DFT results

## GaN2Sc (P4/mmm, tetragonal), (001)-plane biaxial strain: +3%
DFT-PBE results
volume: 11 Å³/atom

## Si3Ge2Sn (P3m1), +1.2% biaxial strain in the (0001) plane
DFT (LDA) results
volume: 23 Å³/atom

## calcite-type FeBO3 (R-3c)
DFT-PBE results
remark: not the ground state
volume: 9 Å³/atom
lab value: volume = 8.95 Å³/atom (diffraction)

## rocksalt PbSe, NaCl-type starting structure
GFN1-xTB (tight binding) results
volume: 26 Å³/atom
lab value: volume = 28.67 Å³/atom (298 K, diffraction)

## 24R-CSi (R3m, rhombohedral), (0001)-plane biaxial strain: -1.5%
Tersoff (force field) results
volume: 10 Å³/atom
lab value: unstrained CSi (24-layer polytype, R3m): volume = 10.37 Å³/atom (diffraction)

## MoN2Ru (P3m1, trigonal), at 5 GPa
DFT-r2SCAN results
volume: 10 Å³/atom

## As3Ga2In4N3 (Cm, monoclinic)
DFT-PBEsol results
volume: 19 Å³/atom

## BaHfO6SrTi (F-43m, cubic), (001)-plane biaxial strain: -2.25%
WC results
volume: 13 Å³/atom

## LiAuSb (P4/nmm)
DFT-r2SCAN results
volume: 22 Å³/atom

## HfO4Sn (R-3m, rhombohedral), at 5 GPa
DFT-PBEsol results
volume: 11 Å³/atom

## Pb2TiSnO6 (Fm-3m), +1% uniaxial strain along [110]
PET-MAD-S 1.6 (machine-learned potential) results
volume: 13 Å³/atom

## N2W (P63/mmc, hexagonal)
MACE-MPA-0 (machine-learned potential) results
volume: 9 Å³/atom
lab value: N2W (R-3m): volume = 13.18 Å³/atom (diffraction)